Formula, Symmetry, System, lab value, Functional, Remark, Result
SrNi₄P₂, "P4₂/mnm, No. 136", -, -, DFT (PBEsol), -, elastic stiffness constant C33 234.2 GPa; elastic stiffness constant C44 101.8 GPa; ν (Hill average) 0.291; longitudinal sound velocity vl (polycrystalline) 6.090 km/s; transverse elastic wave velocity in the polycrystal 3.304 km/s; θD^el 464.5 K
Al₅P₃AsSb, "R3m, No. 160", -, -, r²SCAN+rVV10, -, calculated VBM–CBM gap 0.35 eV
Ti₃Ru₄Zn, "R-3m, No. 166", -, -, PET-MAD-S 1.6 (machine-learned potential), -, formation energy -0.70 eV/atom
Sb4Te3SeBr4, P3m1, -, -, r²SCAN+D3(BJ), -, V/N 32.5 A^3/atom
Cd₈SSe₇, "P3m1, No. 156", "indium dopant on a cadmium site (In_Cd) (site 7 of 8), 1 out of 24", -, HSE06 hybrid DFT, doubtful: it includes the strain energy of another functional's geometry, substitution energy 1.08 eV
InSbSe₃, "Cmc2₁, No. 36", -, InSbSe3 (Pnma): band gap = 0.92 eV (optical measurement), HISS, -, calculated lowest direct bandgap 1.605 eV; directional harmonic mean hole mass ⟨1/mh*⟩⁻¹ 0.417 m₀
epsilon-InSe, -, "gold dopant on a selenium site (Au_Se) (site 1 of 2), 1 out of 16", -, vdW-DF2, "doubtful: the moment doesn't fit the electron count, so bands are partly filled on this k-mesh", total spin moment per cell 0.806 μB; maximum atom-resolved spin moment 0.066 μB
HfTi₂SiO₈, "P2, No. 3", "neutral vacant titanium site (Va_Ti) (site 2 of 2), 24-site supercell", -, DFT (PBEsol), -, total spin moment per cell 4 μB; maximum atom-resolved spin moment 0.607 μB